Simulation summary

Crystal & Symmetry & Case & Method & Remark & Result & measured \\
\hline
Pt3Au2 & R-3m & - & MACE-MPA-0 (machine-learned potential) & - & shear modulus (Hill average) 42.99 GPa; Young's modulus (Hill average) 120.5 GPa; elastic constant C11 298.3 GPa; elastic constant C12 182.1 GPa; elastic constant C13 158.4 GPa; elastic constant C33 259.4 GPa & - \\
Zn4SnS3Se2 & Imm2 & - & LDA & doubtful: it includes the strain energy of another functional's geometry & formation energy -0.51 eV per atom & - \\
InGa$_2$P$_3$ (indium gallium phosphide) & Imm2, no. 44 & - & PBEsol & without LO-TO splitting & highest zone-center phonon frequency 374 cm⁻¹ & - \\
Ti$_3$Ir$_2$NiInAl$_2$ & Amm2, no. 38 & - & r2SCAN & - & lattice constant a 3.045 Å; lattice constant b 12.51 Å; lattice constant c 7.230 Å; density 9.113 g/cm³; mean distance to the nearest neighbour 2.529 Å & - \\
hafnium trisulfide & P2$_1$/m, no. 11 & +2% uniaxial strain along [100] & DD-RSH-CAM & - & calculated band gap 2.18 eV & unstrained HfS3 (ZrSe3 type, P21/m): optical gap 1.95 eV (diffuse reflectance spectroscopy) \\
PdSb2 & Pnnm & +2.4% uniaxial strain along [010] & HSE06 & - & volume 23.8 Å³ per atom & unstrained PdSb2 (Pa-3): volume 22.45 Å³/atom (diffraction) \\
intermetallic IrNi & R-3m, no. 166 & - & r2SCAN & - & density 16.50 g/cm³; mean distance to the nearest neighbour 2.572 Å; lattice constant a 2.658 Å; lattice constant c 12.38 Å; mean distance from the Ni site to its 12 nearest neighbours 2.615 Å & - \\
RbCuS (rubidium copper sulfide) & I4/mmm, no. 139 & - & r2SCAN & - & volume 32.8 Å³ per atom & - \\
titanium monoxide & P-62m, no. 189 & - & r2SCAN & - & volume 10.3 Å³ per atom & TiO (Fm-3m): volume 9.89 Å³/atom (diffraction) \\
Mg$_2$CdZnS$_4$ (magnesium cadmium zinc sulfide) & Cm, no. 8 & - & PBEsol & - & formation energy -1.07 eV per atom & - \\
Cd$_3$Zn$_2$STe$_4$ & R3m, no. 160 & - & PBEsol+U & - & calculated band gap 0.33 eV & - \\
intermetallic TiMnRhPb & F-43m, no. 216 & - & HISS & - & bulk modulus 190 GPa & - \\
Mg$_2$Zn$_2$SSe$_3$ & P3m1, no. 156 & +2% uniaxial strain along [11-20] & r2SCAN & - & volume 23.8 Å³ per atom & - \\
carbon & R-3m, no. 166 & +3.6% uniaxial strain along [0001], other dimensions held & rVV10 & - & calculated band gap 0.00 eV & unstrained C (phase not stated): band gap 5.51 eV (0 K, indirect) \\
auricupride (AuCu$_3$) & - & - & MS-B86bl & - & density of states within about 0.2 eV of the Fermi level 0.259 states/eV per atom; mean Fermi velocity 8.566 10⁵ m/s & - \\
WRu & Pm-3m & - & LDA & - & density of states within about 0.2 eV of the Fermi level 2.085 states/eV per atom; mean Fermi velocity 3.322 10⁵ m/s; largest spin moment on one atom 0.003 μB & - \\
intermetallic Mg$_3$Pt$_2$Cu & P4/mmm, no. 123 & - & HSE06 & - & calculated band gap 0.00 eV & - \\
PbSc$_2$RuO$_6$ (lead scandium ruthenium oxide) & R3, no. 146 & +2% biaxial strain in the (0001) plane & HSE06 & - & net magnetic moment 0.20 μB per atom & - \\
Y6Pd2LiHg3 & I4mm & - & PBEsol & - & formation energy -0.60 eV per atom & - \\
LaYCN$_2$O$_2$ & P3m1, no. 156 & at 20 GPa & HISS+SOC & - & lowest optical phonon at the zone centre (negative if imaginary) 101.8 cm⁻¹ & - \\
AlLuO$_3$ (aluminum lutetium oxide) & P-6m2, no. 187 & - & r2SCAN & without LO-TO splitting & highest zone-center phonon frequency 773 cm⁻¹ & - \\
α-rhombohedral boron & - & - & PBEsol & without LO-TO splitting & highest zone-center phonon frequency 1183 cm⁻¹ & - \\
rocksaline MgMoN$_2$ & - & +3% biaxial strain in the (10-10) plane & PET-OMAD-S (machine-learned potential) & - & volume 10.0 Å³ per atom & unstrained MgMoN2 (P63/mmc): volume 9.68 Å³/atom (298 K, diffraction) \\
intermetallic MgTi$_2$Sn & P4/mmm, no. 123 & on the lattice of MgSc2Sn & PBEsol & doubtful & density of states within about 0.2 eV of the Fermi level 1.353 states/eV per atom; mean Fermi velocity 2.279 10⁵ m/s; largest spin moment on one atom 0.000 μB & - \\
Ba2BiTaO6 & C2/m & +1% biaxial strain in the (100) plane & GLLB-SC & - & calculated band gap 4.34 eV & Ba2BiTaO6 (R-3): band gap 3.2 eV (film, 40 nm, optical absorption) \\
intermetallic YTiPt & P4/nmm, no. 129 & on the lattice of YScPt & rMS-RPBEl & - & density of states within about 0.2 eV of the Fermi level 1.083 states/eV per atom & - \\
Mg$_2$GaSi (magnesium gallium silicide) & Amm2, no. 38 & - & r2SCAN & - & lattice constant a 3.917 Å; lattice constant b 4.109 Å; lattice constant c 9.531 Å; density 3.169 g/cm³; mean distance to the nearest neighbour 2.582 Å & - \\
CsLuCdBr6 & P312 & - & r2SCAN & doubtful & hole mass (harmonic mean over directions) 3.305 m_e & - \\
K$_3$AuSe$_2$ (potassium gold selenide) & R-3c, no. 167 & - & LDA & - & calculated band gap 2.14 eV & - \\
ScCuSe2 & P-421m & - & PBEsol & - & elastic constant C13 58.10 GPa; elastic constant C33 95.11 GPa; elastic constant C44 44.71 GPa; Poisson's ratio (Hill average) 0.281; longitudinal speed of sound in a polycrystal 4.634 km/s; transverse speed of sound in a polycrystal 2.558 km/s & - \\
KLa2F7 & Cmmm & - & rSCAN & - & calculated smallest direct gap 6.698 eV & - \\
LiFe$_2$IO$_6$ & R3, no. 146 & - & r2SCAN+rVV10 & - & hole mass (harmonic mean over directions) 1.374 m_e; largest spin moment on one atom 3.900 μB & - \\